Task: estimate the r²SCAN+rVV10 result for rhombohedral NaLiTiCl6 in R-3, No. 148.
Answer: bulk modulus 22 GPa

Q: What does r²SCAN+rVV10 give for monoclinic Li2VF6 in C2/m, No. 12?
A: The bulk modulus is 44 GPa.

Task: estimate the DFT-r2SCAN result for corundum-type chromia.
Answer: bulk modulus 234 GPa
Experiment gives it a bulk modulus of 238 GPa (corundum type, Birch-Murnaghan fit, K' fixed at 4).

Q: What does DFT-r2SCAN give for hexagonal Pt3Ag3Ga in P-6m2, No. 187?
A: The bulk modulus is 143 GPa.

Task: estimate the DFT-r2SCAN result for Ni2Cu5Sn6Bi2 in P-3m1.
Answer: bulk modulus 83 GPa

Task: estimate the DFT-r2SCAN result for TaSbO4 in Pna21.
Answer: bulk modulus 81 GPa

Task: estimate the DFT-r2SCAN result for CsCuThTe3 in Cmcm.
Answer: bulk modulus 23 GPa

Task: estimate the DFT-r2SCAN result for monoclinic Co10Ge3Si7 in P21, No. 4.
Answer: bulk modulus 221 GPa

Task: estimate the r²SCAN+rVV10 result for tetragonal Sr4Ga2O6Te in I4/mmm, No. 139.
Answer: bulk modulus 98 GPa

Q: What does DFT-r2SCAN give for orthorhombic hafnium oxide in Pbca, No. 61?
A: The bulk modulus is 200 GPa.
In the lab, it shows a bulk modulus of 220 GPa (at room temperature, by x-ray diffraction under pressure).

Task: estimate the DFT-r2SCAN result for Hf4ZnGa11 in P4mm.
Answer: bulk modulus 111 GPa

Q: What does r²SCAN+rVV10 give for BaThSbS in P4/nmm?
A: The bulk modulus is 64 GPa.

Q: What does DFT-r2SCAN give for monoclinic Sr2Pt2Al in C2/c, No. 15?
A: The bulk modulus is 71 GPa.

Q: What does r²SCAN+U give for triclinic Ba16CrV7F48 in P-1, No. 2?
A: The bulk modulus is 39 GPa.

Task: estimate the DFT-r2SCAN result for monoclinic RbV4O10 in P21/m, No. 11.
Answer: bulk modulus 30 GPa

Task: estimate the DFT-r2SCAN result for hexagonal W5B6 in P63/mmc, No. 194.
Answer: bulk modulus 307 GPa